| Crystal | Space group | Case | measured | Functional | Remark | Result |
|---|---|---|---|---|---|---|
| GaAlNSb | #156 | - | - | r²SCAN | - | density of states within about 0.2 eV of the Fermi level 0.232 states/eV per atom |
| ordered In₀.₂₅Sc₀.₂₅Al₀.₅N | #156 | +1% biaxial strain in the (10-10) plane | - | HSE | - | computed band gap 2.56 eV |
| ordered Sn₀.₂₅Ge₀.₇₅Te | #65 | - | - | GGA-PBEsol | - | formation energy -0.13 eV per atom |
| 4H-SiC | #186 | +2.4% biaxial strain in the (0001) plane | - | EDIP (force field) | - | energy relative to the unstrained cell 18.31 meV/atom; mean in-plane stress, positive in tension 11.44 GPa |
| SrCdCr4O8 | Immm | - | - | r²SCAN | - | largest spin moment on one atom 2.890 μB |
| Na₉Sn₄ | #63 | +1% biaxial strain in the (001) plane | - | GGA-PBEsol | - | density of states within about 0.4 eV of the Fermi level 0.284 states/eV per atom; energy relative to the unstrained cell 0.938 meV/atom; mean in-plane stress, positive in tension 0.533 GPa |
| TiNbN₂ | #123 | -1% uniaxial strain along [100] | - | GGA-PBE | - | volume 10.2 Å³ per atom |
| Li2TaVO6 | R3 | on the lattice of Li2TaNbO6 | - | GW (G0W0 from PBE) | - | computed band gap 4.12 eV |
| LaBO₃ | #62 | at 6 GPa | - | SevenNet-0 (machine-learned potential) | - | lowest optical phonon at the zone centre (negative if imaginary) 97.22 cm⁻¹ |
| LuGaO₃ | #194 | +0.5% biaxial strain in the (0001) plane | - | PBEsol+D3(BJ) | - | energy relative to the unstrained cell 0.416 meV/atom; mean in-plane stress, positive in tension 1.106 GPa |
| InSe | - | 2D form, +1.2% biaxial strain in its plane | - | HSE | - | ionization potential 6.39 eV |
| Ge3N4 | P31c | - | - | GGA-PBEsol | doubtful | hole mass (harmonic mean over directions) 1.353 m_e |
| ordered HfS₁.₇₅Se₀.₂₅ | #160 | - | - | GGA-PBEsol | - | formation energy -1.56 eV per atom |
| SrFe2P4O14 | P-1 | +1.5% biaxial strain in the (001) plane | unstrained SrFe2P4O14 (P-1): volume 12.15 Å³/atom (298 K, diffraction) | GGA-PBEsol | not the ground state | volume 12.5 Å³ per atom |
| CoNi₂Cu₃Sn₂ | #6 | +3% uniaxial strain along [100] | - | r²SCAN | - | density of states within about 0.2 eV of the Fermi level 0.572 states/eV per atom; energy relative to the unstrained cell 4.170 meV/atom; uniaxial stress, positive in tension 3.368 GPa |
| γ-CuI | F-43m | - | density 5.63 g/cm³ (298 K), a = 6.054 Å (zincblende) | PBE+D3(BJ) | - | density 5.852 g/cm³; mean distance to the nearest neighbour 2.599 Å; lattice constant a 6.002 Å; shortest distance from Cu to another atom 2.599 Å |